When Sn2TeSSe2 in P2/m is calculated with PBE+D3(BJ), the calculated energy gap is 0.00 eV.
We ran HSEsol on a (11-20)-oriented slab of AsGaInN (approximately 7 Å thick, indexed in the ordered unit cell, with P on the outermost As sites) and found that its calculated energy gap is 0.38 eV.
We ran DFT-HSE06 on wurtzite BP and found that its calculated energy gap is 1.76 eV. In the lab, BP (zinc blende, F-43m) shows a band gap of 2.0 eV.
We ran DFT-PBEsol on Mo5W2(001) in C2/m, no. 12 (10.3 Å thin film) and found that its calculated energy gap is 0.00 eV.
When BiIn2(11-20) in P-6m2, no. 187 (10.9 Å thin film) is calculated with DFT-PBE, the calculated energy gap is 0.00 eV.
When FeMnNi9Pt in Amm2, no. 38 is calculated with SCAN, the calculated energy gap is 0.00 eV.
We ran DFT-PBE on rock-salt OZn(001) in Fm-3m, no. 225 (8.5 Å thin film) and found that its calculated energy gap is 0.81 eV. Experiment gives bulk OZn (hexagonal, P63mc) a band gap of 3.3 eV.
When SSeSn(110) in Imma, no. 74 (13.5 Å thin film) is calculated with HSE06@PBE, the calculated energy gap is 1.21 eV. In the lab, SSeSn (alloy, P-3m1) shows a band gap of 1.59 eV (nanostructure, diffuse reflectance).
We ran DFT-PBE on Fe2NiRu(110) in P4/mmm, no. 123 (6.3 Å thin film) and found that its calculated energy gap is 0.00 eV.
When CaO6PbTi2 in Pmm2, no. 25 is calculated with DFT-HSE06, the calculated energy gap is 3.90 eV.
We ran LDA (VWN) on cubic NZr(110) (11.4 Å thin film) and found that its calculated energy gap is 0.00 eV. Experiment gives bulk NZr (NaCl type, Fm-3m) a band gap of 0 eV (a metal, no gap).
When the (100) surface of SrPdZnSi2 in I-4m2 (6.4 Å film) is calculated with DFT (LDA), the calculated energy gap is 0.00 eV.
We ran DFT-PBEsol on Sb4SnGe7 in P2 and found that its calculated energy gap is 0.00 eV.
We ran PBE+U on O2Ti in P3221, no. 154 and found that its calculated energy gap is 3.77 eV. In the lab, O2Ti (phase not stated) shows a band gap of 3.0 eV (bulk).
When Co2Fe2Mn(001) in C2/m, no. 12 (13.6 Å thin film) is calculated with DFT-PBE, the calculated energy gap is 0.00 eV.
When chalcopyrite MgN2Si(110) (9.8 Å thin film) is calculated with DFT-PBEsol, the calculated energy gap is 2.63 eV. Measurements on bulk MgN2Si (Pna21) find a band gap of 5.6 eV (X-ray emission and absorption).
We ran DFT (LDA) on a sheet of Ga3Te2Se and found that its calculated energy gap is 1.41 eV.
We ran WC on ordered Mg0.5Zn0.5O in Cmmm, no. 65 and found that its calculated energy gap is 1.90 eV. Experiment gives Mg0.5Zn0.5O (alloy, P63mc) a band gap of 4.5 eV (film).
We ran GLLB-SC on an atomically thin sheet of BiSb3Se6 and found that its calculated energy gap is 1.22 eV.
We ran PBE0@PBE on Al2Se3(010) in Cc, no. 9 (10.0 Å thin film) and found that its calculated energy gap is 3.46 eV. In experiments on bulk Al2Se3 (Cc), the band gap is 3.1 eV.
We ran BLYP on SbZr in P213, no. 198 and found that its calculated energy gap is 0.00 eV.
We ran RPBE on wurtzite AsIn(10-10) in P63mc, no. 186 (7.6 Å thin film) and found that its calculated energy gap is 0.95 eV. When AsIn (wurtzite, P63mc) is measured, the band gap is 0.44 eV (nanostructure, 300 K, polarized photocurrent spectroscopy).
We ran GLLB-SC on the (100) surface of CdZn2S2Se in Imm2 (6.0 Å film) and found that its calculated energy gap is 3.38 eV.
When ordered Ga0.5Al0.5N in P3m1, no. 156 is calculated with HSE06@PBE, the calculated energy gap is 4.11 eV.